Simulation summary

formula; space group; system; theory; remark; calculated bandgap energy [eV]; expt.
inverse spinel NiFe2O4; Imma, orthorhombic; on the r2SCAN+U structure; CAM-B3LYP; -; 5.64; -
CaC2-type BaC2; -; -; r2SCAN meta-GGA; -; 1.93; -
OsAl2; I4/mmm; -; PBE+D3; -; 0.31; -
rhombohedral perovskite CsGeCl3; -; on the r2SCAN+rVV10 structure; HLE17; -; 2.68; -
hexagonal ZnS; -; on the r2SCAN structure; B3LYP; -; 3.71; band gap = 3.91 eV (2H, 2 K, gap at Gamma)
Zn2P2S6; C2/m; -; B3LYP; it relaxed far from the starting structure; 3.36; band gap = 3.5 eV
B1 YN; -; on the r2SCAN structure; HISS; -; 1.63; band gap = 1.5 eV
olivine-type Cd2GeO4; Pnma; on the r2SCAN structure; G0W0 from r2SCAN; -; 3.25; band gap = 3.15 eV (powder, photoelectrolysis spectra)
beta-Ga2Se3; -; -; r2SCANh; -; 2.21; band gap = 1.98 eV (β, 300 K, electrical)
rock-salt RbCl; Fm-3m, cubic; -; DFT-LDA; -; 4.85; band gap = 8.2 eV (NaCl type)
HgSb4S8; C2/c, monoclinic; -; revPBE; it relaxed far from the starting structure; 1.75; band gap = 1.68 eV
triclinic CuWO4; -; on the r2SCAN structure; G0W0 from HSE06; -; 4.16; optical gap = 2.3 eV (from a fit that assumes an indirect gap, at room temperature, by optical absorption, on a single crystal)